When A7 elemental antimony is calculated with LDA, the compressional wave velocity v$_{p}$ is 3.65 km s⁻¹, the shear-wave speed is 2.18 km s⁻¹ and the Debye temperature T$_{D}$ is 222 K. Experimentally, it has a longitudinal speed of sound of 3.14 km/s (298 K), a transverse speed of sound of 1.73 km/s (293 K) and a Debye temperature of 210 K (calorimetric, low-temperature specific heat).
We ran HSE on MgBr$_{2}$ (magnesium dibromide) (P$\bar{3}$m1) and found that its cell parameter a is 3.854 Å and its c lattice constant is 7.181 Å. Experiment gives it a = 3.81, c = 6.26 Å (powder X-ray diffraction).
We ran HSE06+D3 on Bi$_{12}$GeO$_{20}$ (I23) (remark: of the electrons alone, at long wavelengths) and found that its index of refraction (n) is 2.33 and its n$_{max}$ − n$_{min}$ is 0.000. As measured, Bi12GeO20 (I23) has a refractive index of 2.55.
When demicheleite-(Cl) (bismuth thiochloride) is calculated with MS2, the formation energy is -0.70 eV/atom. In the lab, it shows a formation enthalpy of -207.5 kJ/mol (powder, 298 K, decomposition pressure measurements).
We ran r2SCAN+D4 on CeOs$_{4}$P$_{12}$ (Im$\bar{3}$) and found that its cell parameter a is 8.067 Å. When CeOs4P12 (Im-3) is measured, a = 8.063 Å (filled skutterudite, LaFe4P12 type).
We ran r²SCAN on Mg$_{3}$Al$_{2}$Si$_{3}$O$_{12}$ garnet (remark: the highest of several) and found that its ω$_{LO}$(Γ) is 1058 cm^-1.
We ran PET-OMAD, Reuss's bound at 300 K, on a structure that the potential relaxed and DFT didn't on cubic diamond (carbon) and found that its bulk modulus K is 407 GPa. In the lab, C (Fd-3m) shows a bulk modulus of 440 GPa (diamond).
When ScAu (Pm-3m) is calculated with r2SCAN+D3, the mean atomic volume is 19.0 Å^3/atom. In the lab, it shows a volume of 19.14 Å³/atom (diffraction).